Simulation summary

SevenNet-0 (machine-learned potential) predicts that AlInN2 (P4/mmm) has a cell volume per atom of 11.2 Å³/atom. r²SCAN gives Pd₂GdGe₂ (Fmmm) a cell volume per atom of 18.4 Å³/atom. r²SCAN gives Ni₁₂ZrHfSb₂ (I4/mmm) a cell volume per atom of 12.6 Å³/atom. r²SCAN gives MoTaTi₂C₃ (P-1) a cell volume per atom of 11.8 Å³/atom. MS-PBEl predicts that PbSnGa₂Mg₈ (I4/mmm) has a cell volume per atom of 24.9 Å³/atom. r²SCAN predicts that Ag₄SiO₄ (P4₂/n) has a cell volume per atom of 14.5 Å³/atom. Measurements on it find a volume of 14.75 Å³/atom (diffraction). EAM (force field) predicts that Zr₄Mg₅ (I4/mmm) has a cell volume per atom of 21.9 Å³/atom. PBEsol predicts that Ni₂MgCa₂ (Immm) has a cell volume per atom of 20.3 Å³/atom. r²SCAN gives LaSbO2Te (I4mm) a cell volume per atom of 20.3 Å³/atom. PET-MAD-S 1.6 (machine-learned potential) gives ZnBeSiGeAs₄ (I-4) a cell volume per atom of 20.7 Å³/atom. PBEsol predicts that YbCs₂Br₃Cl (Immm) has a cell volume per atom of 37.4 Å³/atom. PBEsol gives LaSO (Cmce) a cell volume per atom of 18.8 Å³/atom. Experiment gives LaSO (Cmce) a volume of 19.43 Å³/atom (diffraction). r²SCAN predicts that TaInO₄ (Cmmm) has a cell volume per atom of 12.4 Å³/atom. Experiment gives TaInO4 (P2/c) a volume of 11.98 Å³/atom (diffraction). r²SCAN gives Ni₄ZrTi₂Si₄ (Immm) a cell volume per atom of 13.2 Å³/atom. PBEsol+D3(BJ) predicts that CdIn2SnAs4 (I-42m) has a cell volume per atom of 27.1 Å³/atom. MACE-MPA-0 (machine-learned potential) gives NbAu4 (I4/m) a cell volume per atom of 17.8 Å³/atom.